DFT results

## lanthanum metaborate [C2, No. 5]
DFT-PBE results
atomic volume: 12 Å^3/atom
experimental value: LaB3O6 (C2/c): volume 10.53 Å³/atom (diffraction)

## WTiO4 [I-4m2], +1.5% biaxial strain in the (001) plane
PBEsol+U results
density of states within about 0.2 eV of the Fermi energy: 0.347 states/eV per atom

## LuScSi₂O₇ [C2, No. 5], +1.6% biaxial strain in the (010) plane
MACE-MPA-0 (machine-learned potential) results
strain-induced change in total energy: 5.109 meV atom⁻¹
half-trace of the in-plane stress tensor (compression negative): 4.153 GPa

## Mn₃ZnTe₄ [P-43m, No. 215]
PET-OMat-S (machine-learned potential) results
Hill-averaged shear modulus G_H: 13.55 GPa
Hill-averaged Young's modulus: 36.57 GPa
elastic stiffness coefficient c11: 51.58 GPa
elastic stiffness coefficient c12: 34.97 GPa
elastic stiffness coefficient c44: 18.81 GPa
ν_H: 0.349

## wurtzite-derived zinc silicon nitride, -3% uniaxial strain along [001]
PBE+D3 results
atomic volume: 10 Å^3/atom

## Li₃Al₂As₂ [C2/m, No. 12]
LAK results
density of states within about 0.2 eV of the Fermi energy: 0.234 states/eV per atom

## CdZnSe2 [P3m1]
SCAN results
atomic volume: 25 Å^3/atom

## ordered Zr₀.₄Ti₀.₆N [R-3m, No. 166], -1% uniaxial strain along [1-100]
DFT-PBE results
density of states within about 0.2 eV of the Fermi energy: 0.415 states/eV per atom
strain-induced change in total energy: 1.235 meV atom⁻¹
uniaxial tensile stress (negative in compression): -3.681 GPa

## Ni₃Al₄ [C2/m, No. 12], -0.5% uniaxial strain along [001]
DFT-PBE results
calculated band gap: 0.0 eV

## manganese bismuth [P6₃/mmc, No. 194], spins alternating (0001) planes
DFT-PBE results
net spin moment: 0.0 Bohr magnetons per atom
experimental value: MnBi (P63/mmc): saturation moment per atom 1.98 μB (0 K)

## WMo2S6 [Cm], -0.75% uniaxial strain along [010]
DFT (LDA) results
calculated band gap: 0.7 eV

## Er₄Ni₅Ge₆ [Cmc2₁, No. 36]
DFT-PBE results
lattice constant a: 4.038 angstrom
cell parameter along the b axis: 18.11 angstrom
unit-cell edge length c: 14.64 angstrom